Computed values

| formula | symmetry | system | observed | theory | remark | result |
|---|---|---|---|---|---|---|
| TiSiO4 | Pmma | - | - | rigid-ion Morse (force field) | - | atomic volume 20.0 Å³/atom |
| RhY2Zn | P4/mmm | - | - | DFT (PBEsol) | - | atomic volume 20.5 Å³/atom |
| HfO6PbSr2 | P4/mmm | - | - | DFT (PBEsol) | without LO-TO splitting | top zone-centre optical mode 764 cm^-1 |
| LuBa2Cu3O6 | P4/mmm | - | volume 14.55 Å³/atom (diffraction) | DFT (PBEsol) | - | atomic volume 14.2 Å³/atom |
| Hf2O8TiZr | Pm | -2.4% (001) biaxial strain | - | DFT (PBEsol) | - | longest O–neighbour distance in the first coordination sphere 2.420 Å; strain along the (001) plane normal 2.112 % |
| CoO8RbSn3 | Cm | - | - | r2SCAN meta-GGA | - | magnetic moment 0.00 μB per atom |
| HfO3Sr | P4/mbm | uniaxial [110] strain of +0.75% | - | r2SCAN meta-GGA | - | mean transverse normal strain -0.126 % |
| CaCl5Ni | C2/c | - | - | DFT (PBEsol) | - | average of the 6 shortest interatomic distances from the Ni site 2.270 Å |